Experimentally, GeP (C2/m) has a volume of 20.75 Å³/atom (90 K, diffraction). Within vdW-DF3-opt2, monoclinic GeP (space group #12) is found to have a volume of 20.7 Å³/atom.

As measured, Li2TiGeO5 (P4/nmm) has a = 6.611, c = 4.437 Å (X-ray powder diffraction). natisite-type Li2TiGeO5 was studied in r2SCAN+D3, where its lattice constant a equals 6.591 Å and its lattice constant c equals 4.381 Å.

Experimentally, Hg3Se2Br2 (C2/m) has a band gap of 2.22 eV (direct). Within PBE0, Hg3Se2Br2 (space group C2/m) (on the r2SCAN+rVV10 structure) is found to have a calculated band gap of 2.98 eV.

cubic BSb (geometry: r2SCAN) was studied in G₀W₀@HSE06, where its calculated least direct gap equals 3.52 eV.

When PrFe4P12 (Im-3) is measured, the volume is 14.03 Å³/atom (diffraction). filled skutterudite PrFe4P12 was studied in DFT (r2SCAN), where its volume equals 13.9 Å³/atom.

As measured, LiF (Fm-3m) has a cohesive energy of 849 kJ/mol (enthalpy of atomization). LiF (space group #225) (geometry: r2SCAN) was studied in diffusion Monte Carlo, where its cohesive energy equals 4.44 eV per atom.

In the lab, FeOCl (Pmmn) shows a formation enthalpy of -99.1 kcal/mol (298 K). FeOCl (space group #59) was studied in hybrid DFT (HSE06), where its formation energy equals -1.49 eV/atom.

In experiments on AgInSe2 (I-42d), the band gap is 1.24 eV (chalcopyrite, 300 K). tetragonal AgInSe2 was studied in r2SCANh, where its calculated least direct gap equals 0.97 eV.